Simulation summary

Within PBE, trigonal CsBe<sub>2</sub>F<sub>5</sub> [P321] is found to have an average volume per atom of 17.2 Å^3/atom. Measurements on CsBe2F5 (P4132) find a volume of 15.62 Å³/atom (diffraction).
cubic TlAcTe<sub>2</sub> [Fm-3m] was studied in optB88-vdW, where its average volume per atom equals 33.6 Å^3/atom.